First-principles data

According to r2SCAN meta-GGA, VCuO2 (R-3m, No. 166) has a mean atomic volume of 11.0 Å³ per atom. According to r2SCAN+U, Al2MnMgO6 (R3, No. 146) has a ΔHf of -2.85 eV/atom. According to r2SCAN meta-GGA, Fe2CuCaO5 (P21/m, No. 11) has a theoretical density of 5.20 g/cm³, an energy above the convex hull of competing phases of 36 meV per atom and an energy of cohesion of 5.09 eV/atom. When ZrI3 (phase not stated) is measured, the formation enthalpy is -397.48 kJ/mol (298 K). At the r2SCAN+D4 level, zirconium(III) iodide (C2/m, No. 12) shows a ΔHf of -1.08 eV/atom. According to GGA-PBEsol, TlCuSb2Te4 (Cmc21) has a mean atomic volume of 30.0 Å³ per atom. At the r2SCAN meta-GGA level, Ni5Ti4Sb4 (P-43m, No. 215) shows a calculated VBM–CBM gap of 0.00 eV. According to r2SCAN+rVV10, calcium dihydroxide (Pca21, No. 29) has a calculated minimum vertical gap between the valence and conduction bands of 5.31 eV. According to r2SCAN meta-GGA, Li2Ni3Co2O8 (P-1) has a theoretical density of 5.39 g/cm³, an energy above the convex hull of competing phases of 72 meV per atom, an energy of cohesion of 4.68 eV/atom and a N(EF) of 0.25 per eV per atom. At the r2SCAN meta-GGA level, Sc3Co2Cd (P4/mmm) shows a magnetic moment per atom of 0.00 Bohr magnetons per atom. At the r2SCAN meta-GGA level, Mn2NaO4 (R-3m, No. 166) shows a theoretical density of 4.27 g/cm³, an energy of cohesion of 4.70 eV/atom and a N(EF) of 0.066 per eV per atom. At the r2SCAN+U level, CoSi2O5 (Pc, No. 7) (remark: the magnetic order is undecided) shows a magnetic moment per atom of 0.00 Bohr magnetons per atom. At the r2SCAN+rVV10 level, HgBa2As2 (Cmc21, No. 36) shows a magnetic moment per atom of 0.00 Bohr magnetons per atom. At the r2SCAN meta-GGA level, lithium fluorosulfate (P63, No. 173) shows a r2SCAN electronic dielectric constant of 1.73. According to a study of an altermagnet's splitting in HSE06 (with r2SCAN's k-mesh correction), ReSiO4 (Cmcm, No. 63) (remark: from a coarse k-mesh) has a HSE06 mean altermagnetic band splitting of 0.005 eV. Measurements on TiOCl (Pmmn) find a formation enthalpy of -184.2 kcal/mol, or -2.663 eV/atom (298 K). At the r2SCAN+rVV10 level, titanium(III) oxide chloride (Pmmn, No. 59) shows a ΔHf of -2.68 eV/atom. At the r2SCAN+U level, Rb2FeI2Br2 (P2) (remark: the magnetic order is undecided) shows a magnetic moment per atom of 0.57 Bohr magnetons per atom. According to r2SCAN meta-GGA, Na3ScB2O6 (P-1, No. 2) has a theoretical density of 2.90 g/cm³, an energy above the convex hull of competing phases of 7 meV per atom and an energy of cohesion of 5.73 eV/atom. At the r2SCAN+rVV10 level, MnLiP (P4/nmm, No. 129) shows a shear modulus of 43.1 GPa and a modulus of elasticity of 103 GPa. According to r2SCAN+rVV10, PdK2I2Br4 (C2/m, No. 12) has a magnetic moment per atom of 0.00 Bohr magnetons per atom. At the a study of an altermagnet's splitting in HSE06 (with r2SCAN+U+rVV10's k-mesh correction) level, Mn(OH)Cl (Pmn21) (remark: from a coarse k-mesh) shows a HSE06 mean altermagnetic band splitting of 0.065 eV. According to r2SCAN+U, TiZnY2O6 (Pmmn, No. 59) has a magnetic moment per atom of 0.00 Bohr magnetons per atom. Experiment gives CoSe (P63/mmc) a volume of 15.12 Å³/atom (diffraction). According to r2SCAN meta-GGA, NiAs-type cobalt monoselenide has a mean atomic volume of 15.6 Å³ per atom. According to r2SCAN+rVV10, TaCrCl7 (P42/mmc, No. 131) has a maximum magnetic moment on an individual atom of 3.09 μB, a μ0M of 0.19 T, a modulus of the electron spin polarization P(EF) of 100 % and an energy of the lowest non-ferromagnetic order relative to the ferromagnetic state of 38 meV per magnetic atom. According to r2SCAN meta-GGA, MgCu3H (Pm-3m) has a mean atomic volume of 10.9 Å³ per atom.